Simulation summary

cubic Mn4Ni7Si6 [Im-3m] was studied in DFT-r2SCAN, where its atomic volume equals 12.2 Å3/atom.
Within r2SCAN+rVV10, tetragonal Dy2CF2 [P4/nmm] is found to have an atomic volume of 13.7 Å3/atom.
Hf2Ti10Mo4N15 [I4/mmm] was studied in DFT-r2SCAN, where its atomic volume equals 10.1 Å3/atom.
tetragonal Ba3Ge2Si2Se [I4cm] was studied in DFT-r2SCAN, where its atomic volume equals 31.1 Å3/atom.
Within r2SCAN+rVV10, trigonal SrPb2TeSe2 [P-3m1] is found to have an atomic volume of 31.3 Å3/atom.
Experimentally, SbO(AsO4) (P212121) has a volume of 14.04 Å³/atom (diffraction). Within DFT-r2SCAN, tetragonal SbO(AsO4) [P4_12_12] is found to have an atomic volume of 14.5 Å3/atom.
In experiments on HfN (Fm-3m), the volume is 11.53 Å³/atom (diffraction). hexagonal HfN [P6_3/mmc] was studied in DFT-r2SCAN, where its atomic volume equals 11.8 Å3/atom.
K2Zn2ThSe3S2 [Cmcm] was studied in DFT-r2SCAN, where its atomic volume equals 27.8 Å3/atom.
orthorhombic NaOH·H2O [Pbca] was studied in DFT-r2SCAN, where its atomic volume equals 8.9 Å3/atom.
In the lab, MgAl2C2 (P-3m1) shows a volume of 11.49 Å³/atom (298 K, diffraction). T2-MgAl2C2 was studied in DFT-r2SCAN, where its atomic volume equals 11.3 Å3/atom.
La3Lu3MoSb2 [P-62m] was studied in DFT-r2SCAN, where its atomic volume equals 29.6 Å3/atom.
Within DFT-PBEsol, orthorhombic Pt3PbSn5 [Imm2] is found to have an atomic volume of 22.9 Å3/atom.
Within DFT-r2SCAN, cubic Ba2PbHfO6 [Fm-3m] is found to have an atomic volume of 15.1 Å3/atom.
NiRh8 [I4/mmm] was studied in DFT-r2SCAN, where its atomic volume equals 13.4 Å3/atom.
Within DFT-r2SCAN, trigonal Zr4C2SCl3 [P-3m1] is found to have an atomic volume of 19.0 Å3/atom.
triclinic Lu2Mn3O6 [P-1] was studied in DFT-r2SCAN, where its atomic volume equals 13.0 Å3/atom.
Within r2SCAN+rVV10, cubic K3TaTe4 [I-43m] is found to have an atomic volume of 37.8 Å3/atom.
tetragonal BiCu16Hg7InSi7Te32 [P-42m] was studied in HSEsol, where its atomic volume equals 27.9 Å3/atom.
As measured, NiP2 (C2/c) has a volume of 14.50 Å³/atom (diffraction). Within DFT-r2SCAN, pyrite-type NiP2 is found to have an atomic volume of 13.4 Å3/atom.
Within r2SCAN+rVV10, orthorhombic NaLi10Ca4NbSi4S20 [I222] is found to have an atomic volume of 19.5 Å3/atom.
Experiment gives Ti6Ge5 (Ibam) a volume of 16.00 Å³/atom (diffraction). Within DFT-r2SCAN, Ti6Ge5 [Ibam] is found to have an atomic volume of 15.9 Å3/atom.
Within DFT-r2SCAN, orthorhombic BeIn2O4 [Pnma] is found to have an atomic volume of 11.3 Å3/atom.
Within DFT-r2SCAN, rhombohedral LiIr2Sn2Ge2 [R-3m] is found to have an atomic volume of 17.5 Å3/atom.
Within r2SCAN+U, AlIrV2O8 [C2/m] is found to have an atomic volume of 11.5 Å3/atom.
Hf2B2O7 [P21/m] was studied in DFT-HSE06, where its atomic volume equals 9.8 Å3/atom.
Within r2SCAN+U, triclinic YBi11W4Te4O42 [P1] is found to have an atomic volume of 13.3 Å3/atom.
KSc2Zr2C3Cl2 [R-3m] was studied in r2SCAN+rVV10, where its atomic volume equals 16.1 Å3/atom.
Ta2ReB2 [Pmmn] was studied in DFT-PBEsol, where its atomic volume equals 11.8 Å3/atom.
Experimentally, ScCu (Pm-3m) has a volume of 17.26 Å³/atom (diffraction). B2 ScCu [Pm-3m] (without spin polarization) was studied in DFT-r2SCAN, where its atomic volume equals 16.9 Å3/atom.
Within DFT-r2SCAN, orthorhombic ScNiGe3 [Cmmm] is found to have an atomic volume of 16.8 Å3/atom.
Within DFT-r2SCAN, tetragonal ordered ZrGe0.5Si0.5Se [P-4m2] is found to have an atomic volume of 18.9 Å3/atom.
Within r2SCAN+rVV10, triclinic Ba20OTe19 [P-1] is found to have an atomic volume of 42.8 Å3/atom.